1. Fe4CoPd2Ni (space group No. 160): LDA D_calc 9.717 g/cc, nearest-neighbor distance averaged over all atoms 2.375 Å, unit cell dimension a 4.044 Å, c lattice constant 20.05 Å, mean Pd-site bond distance (CN = 14) 2.683 Å
2. Zn2SSe (space group No. 115): PBEsol D_calc 4.829 g/cc, nearest-neighbor distance averaged over all atoms 2.361 Å, unit cell dimension a 3.889 Å, c lattice constant 5.498 Å, closest interatomic contact involving zinc 2.339 Å
3. hexagonal Na3Bi (space group No. 194): r2SCAN D_calc 3.775 g/cc, nearest-neighbor distance averaged over all atoms 3.167 Å, unit cell dimension a 5.416 Å, mean Bi-site bond distance (CN = 11) 3.353 Å [experiment: density = 3.7 g/cm³ (hexagonal, calculated density), a = 5.448 Å (X-ray diffraction)]
4. Ta2NbP3 (space group No. 189): PBEsol D_calc 9.762 g/cc, nearest-neighbor distance averaged over all atoms 2.520 Å, unit cell dimension a 5.696 Å, c lattice constant 6.631 Å, mean P-site bond distance (CN = 5) 2.520 Å
5. InWO3 (space group No. 221), -1.5% strain applied along the [001] axis: PBEsol D_calc 9.332 g/cc, nearest-neighbor distance averaged over all atoms 2.133 Å, shortest In nearest-neighbour distance 2.785 Å, maximum distance from In to its first-shell neighbors 2.812 Å, strain averaged over the two transverse directions 0.376 %
6. SnZn2PAs (space group No. 99): PBE D_calc 5.106 g/cc, nearest-neighbor distance averaged over all atoms 2.595 Å, unit cell dimension a 4.144 Å, c lattice constant 6.730 Å, mean Sn-site bond distance (CN = 9) 3.115 Å
7. TiS (space group No. 194): PBE D_calc 4.461 g/cc, nearest-neighbor distance averaged over all atoms 2.481 Å, unit cell dimension a 3.259 Å, c lattice constant 6.470 Å, mean S-site bond distance (CN = 6) 2.481 Å [experiment: density = 4.57 g/cm³ (x-ray), a = 3.299, c = 6.38 Å (diffraction)]
8. MgZnAl4O8 (space group No. 216), ε_biax = +2.4% in the (001) plane: PBEsol D_calc 3.957 g/cc, nearest-neighbor distance averaged over all atoms 1.917 Å, shortest Zn nearest-neighbour distance 1.969 Å, maximum distance from Zn to its first-shell neighbors 1.969 Å, out-of-plane strain ε_⊥ for the (001) orientation -2.739 %
9. FeV2O6 (space group C2/m): PBEsol D_calc 3.713 g/cc, nearest-neighbor distance averaged over all atoms 1.734 Å, unit cell dimension a 9.899 Å, b-axis lattice constant 3.261 Å, c lattice constant 7.030 Å, conventional-cell β 90.88 deg
10. Mg4Zr2SnSiN8 (space group No. 1): PBE D_calc 4.171 g/cc, nearest-neighbor distance averaged over all atoms 1.983 Å, unit cell dimension a 5.271 Å, b-axis lattice constant 5.910 Å, c lattice constant 6.883 Å, mean Zr-site bond distance (CN = 4) 2.083 Å
11. AlSb: PBE D_calc 4.101 g/cc, nearest-neighbor distance averaged over all atoms 2.694 Å, unit cell dimension a 6.222 Å, mean Al-site bond distance (CN = 4) 2.694 Å [experiment: density = 4.3 g/cm³, a = 6.136 Å (sphalerite, 298 K)]
12. NaCuO (space group No. 123): PBEsol D_calc 4.051 g/cc, nearest-neighbor distance averaged over all atoms 2.003 Å, unit cell dimension a 3.422 Å, c lattice constant 3.589 Å, mean Na-site bond distance (CN = 2) 2.420 Å
13. cubic CaTiO3: r2SCAN D_calc 3.930 g/cc, nearest-neighbor distance averaged over all atoms 2.089 Å, unit cell dimension a 3.858 Å, mean Ca-site bond distance (CN = 12) 2.728 Å [experiment: a = 3.897 Å (cubic perovskite); CaTiO3 (Pnma): density = 4 g/cm³]
14. In2Al3As3Sb2 (space group R3m): PBEsol D_calc 4.719 g/cc, nearest-neighbor distance averaged over all atoms 2.549 Å, unit cell dimension a 4.261 Å, c lattice constant 52.30 Å, mean In-site bond distance (CN = 4) 2.705 Å
15. Mg2SSe (space group No. 156): PBE D_calc 2.662 g/cc, nearest-neighbor distance averaged over all atoms 2.498 Å, unit cell dimension a 4.149 Å, c lattice constant 6.679 Å, mean Mg-site bond distance (CN = 4) 2.530 Å
16. Ge2O3 (space group No. 14): r2SCAN D_calc 5.860 g/cc, nearest-neighbor distance averaged over all atoms 1.900 Å, unit cell dimension a 6.866 Å, b-axis lattice constant 4.901 Å, c lattice constant 7.135 Å, conventional-cell β 114.1 deg
17. Sn4C3Ge (space group No. 156): rev-vdW-DF2 D_calc 6.377 g/cc, nearest-neighbor distance averaged over all atoms 2.263 Å, unit cell dimension a 3.702 Å, c lattice constant 12.81 Å, mean first-shell distance at the Sn site 2.238 Å
18. BiOCl (space group No. 62): PBE+D3(BJ) D_calc 7.449 g/cc, nearest-neighbor distance averaged over all atoms 2.444 Å, unit cell dimension a 7.134 Å, b-axis lattice constant 3.830 Å, c lattice constant 8.500 Å, mean O-site bond distance (CN = 3) 2.247 Å [experiment: BiOCl (P4/nmm): density = 7.72 g/cm³ (288 K)]
19. In (space group Fm-3m): PBE D_calc 6.916 g/cc, nearest-neighbor distance averaged over all atoms 3.391 Å, unit cell dimension a 4.795 Å, mean In-site bond distance (CN = 12) 3.391 Å [experiment: In (distorted cubic close-packed, I4/mmm): density = 7.29 g/cm³ (298 K)]
20. SiIn (space group No. 216): PBE D_calc 4.179 g/cc, nearest-neighbor distance averaged over all atoms 2.642 Å, unit cell dimension a 6.101 Å, closest interatomic contact involving indium 2.642 Å
21. Zr3RuN4 (space group No. 187): r2SCAN D_calc 7.718 g/cc, nearest-neighbor distance averaged over all atoms 2.250 Å, unit cell dimension a 3.158 Å, c lattice constant 10.73 Å, mean Ru-site bond distance (CN = 6) 2.236 Å
22. CoIr2Si6 (space group I4/mmm): PBEsol D_calc 7.885 g/cc, nearest-neighbor distance averaged over all atoms 2.381 Å, unit cell dimension a 3.862 Å, c lattice constant 17.28 Å, mean Ir-site bond distance (CN = 8) 2.454 Å
23. Ag3Cu3SnGe (space group No. 25): PBEsol D_calc 9.476 g/cc, nearest-neighbor distance averaged over all atoms 2.677 Å, unit cell dimension a 4.391 Å, b-axis lattice constant 5.877 Å, c lattice constant 4.791 Å, mean Ge-site bond distance (CN = 12) 2.741 Å
24. CaNi2As2 (space group No. 139): PBEsol D_calc 6.362 g/cc, nearest-neighbor distance averaged over all atoms 2.493 Å, unit cell dimension a 4.036 Å, c lattice constant 9.847 Å, mean Ni-site bond distance (CN = 4) 2.332 Å [experiment: a = 4.053, c = 9.9 Å]
25. InH2Cl (space group No. 191): PBE D_calc 4.057 g/cc, nearest-neighbor distance averaged over all atoms 2.262 Å, unit cell dimension a 3.737 Å, c lattice constant 5.155 Å, mean In-site bond distance (CN = 6) 2.157 Å
26. WReS4 (space group P-6m2): rev-vdW-DF2 D_calc 7.737 g/cc, nearest-neighbor distance averaged over all atoms 2.410 Å, unit cell dimension a 3.179 Å, c lattice constant 12.22 Å, mean S-site bond distance (CN = 3) 2.410 Å
27. CeZrNi4 (space group No. 216), ε_biax = -3% in the (001) plane: PBEsol D_calc 9.380 g/cc, nearest-neighbor distance averaged over all atoms 2.530 Å, shortest Zr nearest-neighbour distance 2.821 Å, maximum distance from Zr to its first-shell neighbors 2.995 Å, out-of-plane strain ε_⊥ for the (001) orientation 3.446 %
28. Ga2AlAs3 (space group No. 8): PBEsol D_calc 4.706 g/cc, nearest-neighbor distance averaged over all atoms 2.461 Å, unit cell dimension a 6.967 Å, b-axis lattice constant 12.07 Å, c lattice constant 6.966 Å, conventional-cell β 109.5 deg
29. LaIrGe (space group No. 109): r2SCAN D_calc 9.841 g/cc, nearest-neighbor distance averaged over all atoms 2.670 Å, unit cell dimension a 4.378 Å, c lattice constant 14.22 Å, mean Ir-site bond distance (CN = 3) 2.452 Å
30. YNi3 (space group Pm-3m): PBEsol D_calc 8.059 g/cc, nearest-neighbor distance averaged over all atoms 2.683 Å, unit cell dimension a 3.794 Å, mean Ni-site bond distance (CN = 12) 2.683 Å
31. ZnO: PBE+D3(BJ) D_calc 5.604 g/cc, nearest-neighbor distance averaged over all atoms 1.984 Å, unit cell dimension a 3.255 Å, c lattice constant 5.256 Å, closest interatomic contact involving zinc 1.984 Å [experiment: density = 5.66 g/cm³ (hexagonal), a = 3.252, c = 5.203 Å]
32. Ga3PAs2 (space group No. 44): PBEsol D_calc 4.958 g/cc, nearest-neighbor distance averaged over all atoms 2.388 Å, unit cell dimension a 3.952 Å, b-axis lattice constant 11.85 Å, c lattice constant 5.579 Å, mean Ga-site bond distance (CN = 4) 2.419 Å